Calculations on the neutral F vacancy in FeRbCs2F6 (Fm-3m, cubic) (calculated in a cell of 30 atoms) with r2SCAN+rVV10 (remark: doubtful: the run may have ended in a false, metastable or unconverged electronic or spin state) yield a calculated largest gap near EF of 2.554 eV and a calculated E_gap (HOMO-LUMO) of 0.000 eV.
Calculations on Al substituting for Si (site 4 of 4) in HfSi2C3 (P3m1, trigonal) (Al doping level: 6.25%) with GGA-PBEsol (remark: doubtful: the moment doesn't fit the electron count, so bands are partly filled on this k-mesh) yield a calculated largest gap near EF of 0.719 eV and a calculated E_gap (HOMO-LUMO) of 0.000 eV.
With HSE, we obtain for SnGe2Si5 (Amm2, orthorhombic) a calculated largest gap near EF of 0.373 eV and a calculated E_gap (HOMO-LUMO) of 0.373 eV.
With DSH, we obtain for Bi substituting for Te (site 2 of 2) in RbTe (P-62m) (1 in 18) a calculated largest gap near EF of 1.779 eV, a calculated E_gap (HOMO-LUMO) of 1.779 eV, a total spin moment per cell of 1 μB and a largest local magnetic moment (spin contribution) of 0.399 μB.
Calculations on Li substituting for Ti in MgAgAs-type PtTiGe (1 out of 8) with r²SCAN yield a calculated largest gap near EF of 0.806 eV and a calculated E_gap (HOMO-LUMO) of 0.000 eV.
Measurements on undoped WSe2 (2H, P63/mmc) find a band gap of 1.2 eV (bulk, indirect). Calculations on Si substituting for Se in 2H-tungsten(IV) selenide (P63/mmc, hexagonal) (1 out of 16) with CAM-B3LYP (remark: doubtful) yield a calculated largest gap near EF of 3.081 eV and a calculated E_gap (HOMO-LUMO) of 3.081 eV.
Measurements on SnCdK2S4 (monoclinic) find a band gap of 2.2 eV. Calculations on SnCdK2S4 (C2, monoclinic) with HSE yield a calculated largest gap near EF of 3.017 eV and a calculated E_gap (HOMO-LUMO) of 3.017 eV.
With HSE, we obtain for Mg substituting for Sr in Sr2OsH6 (Fm-3m) (1 in 8) a calculated largest gap near EF of 3.730 eV and a calculated E_gap (HOMO-LUMO) of 3.730 eV.
With HSE, we obtain for the neutral Ga vacancy (site 1 of 3) in Al2Ga5PAs6 (I-4m2, tetragonal) (calculated in a cell of 28 atoms) a calculated largest gap near EF of 1.206 eV and a calculated E_gap (HOMO-LUMO) of 0.000 eV.
Calculations on ilmenite-type zinc metasilicate with HSE yield a calculated largest gap near EF of 5.959 eV and a calculated E_gap (HOMO-LUMO) of 5.959 eV.
In experiments on Bi2OS2 (P4/nmm), the optical gap is 0.99 eV (from a Tauc plot that assumes a direct transition, at an unstated temperature, by diffuse reflectance, on a powder). With HSE06+D3, we obtain for Sb substituting for Bi (4-fold site) in Bi2OS2 (P4/nmm, tetragonal) (Sb doping level: 5%) (remark: doubtful: differences from other cells or methods may come from unequal k-meshes, smearings or other settings) a calculated largest gap near EF of 1.321 eV and a calculated E_gap (HOMO-LUMO) of 1.321 eV.
With rVV10, we obtain for Br substituting for S (site 2 of 5) in Ti2Zr3S10 (P-1, triclinic) (1 out of 20) a calculated largest gap near EF of 0.578 eV and a calculated E_gap (HOMO-LUMO) of 0.000 eV.
Calculations on orthorhombic CaGe2O5 with TPSSh yield a calculated largest gap near EF of 4.258 eV and a calculated E_gap (HOMO-LUMO) of 4.258 eV.
With rev-vdW-DF2, we obtain for Al2PSb (I-42d, tetragonal) a calculated largest gap near EF of 1.212 eV and a calculated E_gap (HOMO-LUMO) of 1.212 eV.
In experiments on undoped SnHgCu2S4 (I-42m), the band gap is 0.9 eV (powder, diffuse reflectance). Calculations on As substituting for Sn in SnHgCu2S4 (I-42m, tetragonal) (1 out of 4) with HSE yield a calculated largest gap near EF of 0.391 eV.
With DD-r2SCANH, we obtain for neutral H in an interstitial position in LiCs2PO4 (Cmc21, orthorhombic) (calculated in a cell of 32 atoms) (remark: doubtful: a hybrid seldom loses a moment, so this one has probably kept a false state from its start) a calculated largest gap near EF of 6.805 eV, a calculated E_gap (HOMO-LUMO) of 0.000 eV, a total spin moment per cell of 0.000 μB and a largest local magnetic moment (spin contribution) of 0.000 μB.
Calculations on Sr substituting for Ba in Sn2PbBaO6 (Pmm2, orthorhombic) (1 out of 4) with r²SCAN yield a calculated largest gap near EF of 1.958 eV and a calculated E_gap (HOMO-LUMO) of 1.958 eV.
With MS1, we obtain for Al10Ga2SiAs5Sb6 (Cm, monoclinic) (two solute atoms far from each other) a calculated largest gap near EF of 0.561 eV and a calculated E_gap (HOMO-LUMO) of 0.000 eV.
With MN15, we obtain for Na substituting for Rb (8-fold site) in CdRb4Cl6 (R-3c, rhombohedral) (1 out of 16) a calculated largest gap near EF of 6.410 eV and a calculated E_gap (HOMO-LUMO) of 6.410 eV.
Calculations on Cl substituting for F in CuSrF4 (I4/mcm, tetragonal) (1 out of 16) with PBEsol+D3(BJ) (remark: doubtful) yield a calculated largest gap near EF of 2.882 eV and a calculated E_gap (HOMO-LUMO) of 0.792 eV.
With B1WC, we obtain for N substituting for O (site 2 of 2) in LuH2O2Cl (Pnma, orthorhombic) (N doping level: 12.5%) a calculated largest gap near EF of 2.924 eV, a calculated E_gap (HOMO-LUMO) of 2.122 eV, a total spin moment per cell of 1 μB and a largest local magnetic moment (spin contribution) of 0.515 μB.
With HSE, we obtain for Se substituting for S in Ag2ZnSnS4 (I-42m) (1 in 16) a calculated largest gap near EF of 1.306 eV and a calculated E_gap (HOMO-LUMO) of 1.306 eV.
With r²SCAN, we obtain for a neutral Ag-on-Te antisite (4-fold site) in ScAgTe2 (R3m) (28-atom cell) a calculated largest gap near EF of 0.920 eV and a calculated E_gap (HOMO-LUMO) of 0.000 eV.
Calculations on neutral He in an interstitial position in MoW3Se2Te6 (P3m1, trigonal) (calculated in a cell of 36 atoms) with r2SCAN+rVV10 yield a calculated largest gap near EF of 0.378 eV and a calculated E_gap (HOMO-LUMO) of 0.378 eV.
In experiments on Cu2ZnSiS4 (Pmn21), the band gap is 3.1 eV (wurtz-stannite, indirect, E parallel to c, extrapolated to 0 K). Calculations on wurtzite-stannite CZSiS with DD-PBE0 yield a calculated largest gap near EF of 2.551 eV and a calculated E_gap (HOMO-LUMO) of 2.551 eV.
Calculations on AlGaInAs3 (C2, monoclinic) with r2SCAN+D3(BJ) yield a calculated largest gap near EF of 1.134 eV and a calculated E_gap (HOMO-LUMO) of 1.134 eV.
With r²SCAN, we obtain for Sb substituting for Si (site 2 of 3) in SnSi5C6 (R3, rhombohedral) (Sb doping level: 20%) a calculated largest gap near EF of 2.290 eV and a calculated E_gap (HOMO-LUMO) of 0.000 eV.
With PBE0, we obtain for the neutral Mg vacancy (site 2 of 2) in SnPbMg2S4 (P2/m, monoclinic) (calculated in a cell of 32 atoms) a calculated largest gap near EF of 1.486 eV and a calculated E_gap (HOMO-LUMO) of 1.486 eV.
As measured, undoped Gd2Sn2O7 (Fd-3m) has a band gap of 4.9 eV (experimental value quoted from Pei et al.). With HSE, we obtain for P substituting for O (next to 4 Gd) in pyrochlore gadolinium stannate (1 out of 28) (remark: doubtful: the k-mesh, or the interpolation on it, may be too coarse) a calculated largest gap near EF of 1.955 eV.
As measured, undoped GeS2 (phase not stated) has a band gap of 3.4 eV. Calculations on Br substituting for S in germanium disulphide (I-42d, tetragonal) (1 out of 32) with r²SCAN yield a calculated largest gap near EF of 1.737 eV and a calculated E_gap (HOMO-LUMO) of 0.545 eV.
Experiment gives Zr3N4 (I-43d) a band gap of 1.6 eV (cubic (c-Zr3N4)). Calculations on c-trizirconium tetranitride with HSE yield a calculated largest gap near EF of 1.558 eV and a calculated E_gap (HOMO-LUMO) of 1.558 eV.
Measurements on undoped Cu2ZnGeS4 (stannite, I-42m) find a band gap of 2.25 eV (300 K, direct). With HSE, we obtain for Sn substituting for S in stannite Cu2ZnGeS4 (I-42m) (25% Sn) a calculated largest gap near EF of 0.231 eV and a calculated E_gap (HOMO-LUMO) of 0.231 eV.